Calculated properties

At the r²SCAN+U+rVV10 level, rock-salt magnesium sulfide (Fm-3m) shows an average volume per atom of 17 Å3/atom. Experiment gives it a volume of 17.61 Å³/atom (diffraction).

At the r²SCAN0 level, Si3As (C2/m) shows an average volume per atom of 22 Å3/atom.

At the r²SCAN level, Cs2AlTi2BO8 (I-42d) shows an average volume per atom of 18 Å3/atom.

According to HSEsol, MgBe2S3 (Cmc21) has an average volume per atom of 16 Å3/atom.

At the PBEsol level, MgTcRuB2 (Pmc21) shows an average volume per atom of 10 Å3/atom.

At the HSE06 level, Tl3PbNbO5 (Cm) shows an average volume per atom of 18 Å3/atom.

According to r²SCAN, 2H delafossite silver aluminate has an average volume per atom of 11 Å3/atom. As measured, it has a volume of 11.09 Å³/atom (diffraction).

At the r²SCAN level, MnGa2Ge (P42/mnm) shows an average volume per atom of 16 Å3/atom.